Computed values

[PBE] NbTi3Si2Ge2 (Pmmm, No. 47), +0.75% uniaxial strain parallel to [001]: V/N = 16 Å3/atom
[SCC-DFTB (tight binding)] open-framework Si (Si24): longitudinal sound speed in the polycrystalline material = 8.443 km/s, transverse elastic wave velocity in the polycrystal = 4.834 km/s, θ_D^el = 570.7 K; vs experiment: Si (3-layer polytype, Fd-3m): Debye temperature 625 K (calorimetric, fitted where Cm = half of 3R); Si (Fd-3m): longitudinal speed of sound 9.1 km/s, transverse speed of sound 5.34 km/s
[WC] ordered ZnSe0.5Te0.5 (P3m1, No. 156): average electron effective mass = 0.06 m0
[PBE+D2] 1T-NbSe2: V/N = 22 Å3/atom; vs experiment: NbSe2 (P-6m2): volume 21.56 Å³/atom (diffraction)
[PET-MAD-S 1.6 (machine-learned potential)] In2AlBi3 (P3m1, No. 156): polycrystalline shear modulus in the Voigt-Reuss-Hill approximation = 20.05 GPa, polycrystalline Young's modulus (Hill) = 51.22 GPa, C11 = 69.39 GPa, C12 = 25.24 GPa, C13 = 20.48 GPa, C33 = 73.60 GPa
[PBEsol] Mo4GaSe4S4 (Cm, No. 8): magnetization M = 0.1 μB/atom
[PBE] VMn2Sn (Fm-3m, No. 225) (remark: doubtful): V/N = 14 Å3/atom
[RPBE+D3] AlIn5N6 (P-6m2) (remark: doubtful: it includes the strain energy of another functional's geometry): formation enthalpy = 0.5 eV per atom
[r2SCAN] InGa3AlNAs4 (Cm, No. 8): D(E) averaged from about 0.2 eV below to about 0.2 eV above E_F = 0.018 states/eV per atom
[MACE-MPA-0 (machine-learned potential)] Cd2SiMoO7 (Cm, No. 8), -2% uniaxial strain parallel to [010]: strain energy = 0.944 meV/atom, uniaxial stress σ (positive in tension) = -1.046 GPa
[LDA] Ni (Fm-3m, No. 225), FM: D(E) averaged from about 0.4 eV below to about 0.4 eV above E_F = 1.616 states/eV per atom, spin polarization around the Fermi energy = -64.89 %, largest on-site spin moment = 0.674 Bohr magnetons; vs experiment: Ni (fcc, Fm-3m): ordered moment 0.6 μB (for Ni, 0 K, neutron diffraction)
[r2SCAN] cubic PbTiO3 (Pm-3m, No. 221): calculated minimum direct band gap = 1.933 eV
[PBE+D3(BJ)] 3R-MoSSe (R3m, No. 160), at p = 2 GPa: change in cell volume = -3.362 %
[PBE] NaCuHg (P-6m2, No. 187): compression modulus = 28 GPa
[PBEsol] Al2PAs (P-4m2): V/N = 22 Å3/atom
[PBE+U] Sb2V4O11 (C2/m, No. 12): formation enthalpy = -2.2 eV per atom
[SevenNet-0 (machine-learned potential)] ordered Hf0.5Zr0.5O2 (I4_1/amd, No. 141): formation enthalpy = -3.4 eV per atom
[PBE] rock-salt CrN (Fm-3m) (remark: not the ground state): magnetization M = 1.3 μB/atom
[PET-MAD-S 1.6 (machine-learned potential)] α-Na2MoO4, ε_biax = +1.5% in the (111) plane: V/N = 13 Å3/atom; vs experiment: unstrained Na2MoO4 (Fd-3m): volume 13.50 Å³/atom (298 K, diffraction)
[rev-vdW-DF2] CdCTe2 (R3m, No. 160): D(E) averaged from about 0.2 eV below to about 0.2 eV above E_F = 0.477 states/eV per atom, avg. Fermi velocity v_F = 4.682 10⁵ m/s
[AM05] GaScAl2O6 (Pmma, No. 51), Pmma ordering, 67% unlike pairs: orientationally averaged effective hole mass (harmonic average) = 1.385 m0
[PBE] In3Ga2BN6 (P3m1): V/N = 13 Å3/atom
[r2SCAN] YAl2N3 (Immm), on the lattice of YSc2N3 (remark: without LO-TO splitting): ω_max(Γ) = 509 1/cm
[PBE] Mg2ZnS3 (P-3m1, No. 164): lowest optical-branch frequency at the BZ center (negative for an imaginary mode) = 79.30 1/cm, mean electronic dielectric constant ε_∞ = 6.467, orientationally averaged refractive index in the long-wavelength limit = 2.543, birefringence Δn (n_e − n_o) = -0.041
[PET-OMAD-S (machine-learned potential)] Ga2AlBi3 (P-3m1, No. 164): V/N = 25 Å3/atom
[PBE] HfZrCu2Si4 (P4mm, No. 99), ε_biax = +1% in the (001) plane: strain along the (001) plane normal = -0.928 %
[PBE+D3(BJ)] CsH (Pm-3m): polycrystalline shear modulus in the Voigt-Reuss-Hill approximation = 10.02 GPa, polycrystalline Young's modulus (Hill) = 24.17 GPa, C11 = 43.54 GPa, C12 = -1.24 GPa, C44 = 5.45 GPa
[SCAN] Hf5GaSn3 (P6_3/mcm, No. 193) (remark: doubtful: it includes the strain energy of another functional's geometry): formation enthalpy = -0.6 eV per atom
[r2SCAN+rVV10] AlBSb2 (P-6m2, No. 187): DOS at E_F = 0.157 states/eV per atom, avg. Fermi velocity v_F = 3.136 10⁵ m/s
[PBE] TiRuO4 (P2_1/c, No. 14), at p = 10 GPa: D(E) averaged from about 0.4 eV below to about 0.4 eV above E_F = 0.625 states/eV per atom, spin polarization around the Fermi energy = -14.88 %, largest on-site spin moment = 0.358 Bohr magnetons
[PBEsol] Ca2Hf2GeCl5 (Immm): crystal density = 5.091 g cm⁻³, ⟨d_NN⟩ = 2.633 Å, lattice parameter along the a axis = 3.895 Å, lattice constant b = 7.320 Å, lattice constant c = 15.72 Å, ⟨d⟩ from the Ge site to its 6 NNs = 2.620 Å
[EAM (force field)] Ta3Mo5 (Pmmm), +1.5% biaxial strain in the (010) plane: strain energy = 8.464 meV/atom, average of the two in-plane principal stresses (tension taken as positive) = 5.359 GPa